Computed values

- B2 AuMg (space group Pm-3m): EAM (force field) (remark: without LO-TO splitting) highest zone-center phonon frequency 255 cm-1
- AlAs4In3 (space group Pmm2): DFT-LDA formation energy -0.28 eV/atom
- Co2Fe5NiPt2 (space group P4/mmm), -1% [110] uniaxial strain: GGA-PBEsol volume 11.9 Å³/atom
- Na3AsS4 (space group P-43m): GGA-PBEsol (remark: without LO-TO splitting) highest zone-center phonon frequency 412 cm-1
- AlLaMgO4 (space group I4mm): TPSS (remark: doubtful: it includes the strain energy of another functional's geometry) formation energy -2.53 eV/atom
- sinoite (N2OSi2), -2% [100] uniaxial strain: DFT-LDA longest distance from Si to its first shell of neighbours 1.723 Å, mean transverse strain 0.405 %
- rock-salt LaAs (space group Fm-3m), +0.5% uniaxial strain along [111]: PET-OMAD-S (machine-learned potential) energy relative to the unstrained cell -0.022 meV/atom, uniaxial stress, positive in tension 0.019 GPa
- Se4WZr (space group P-6m2): GFN1-xTB (tight binding) density of states within about 0.2 eV of the Fermi level 0.204 states/eV per atom, shear modulus (Hill average) 19.82 GPa, Young's modulus (Hill average) 52.53 GPa, elastic constant C11 128.4 GPa, elastic constant C12 44.55 GPa, elastic constant C13 15.57 GPa
- Ge3P4 (space group P31c): GGA-PBEsol (remark: doubtful: the gap is so narrow that the bands may be crossed or inverted) computed band gap 0.13 eV
- Na2O6Pt (space group R-3): GGA-PBEsol (remark: doubtful) hole mass (harmonic mean over directions) 2.406 m_e
- BAlP2 (space group P-4m2), +3% shear strain between [110] and [001]: GGA-PBEsol energy relative to the unstrained cell 3.837 meV/atom, shear stress 2.608 GPa
- Fe7Li5O12 (space group C2): PBE+U formation energy -1.88 eV/atom
- SSe2TeZn4 (space group P3m1), (0001)-plane biaxial strain: -2%: DFT-LDA volume 21.3 Å³/atom
- Mn3B2O6 (space group Pnnm): PBE+U lattice constant a 4.692 Å, lattice constant b 5.762 Å, lattice constant c 8.813 Å; vs experiment: a = 4.633, b = 5.638, c = 8.714 Å (diffraction, on the paper's own axes)
- Pt3Se8Sn (space group C2/m), (100)-plane biaxial strain: +1%: PBE+D3(BJ) density of states within about 0.4 eV of the Fermi level 0.230 states/eV per atom, energy relative to the unstrained cell 2.006 meV/atom, mean in-plane stress, positive in tension 1.507 GPa
- SeSn2Te2Zn (space group P3m1): GGA-PBE (remark: without LO-TO splitting) highest zone-center phonon frequency 173 cm-1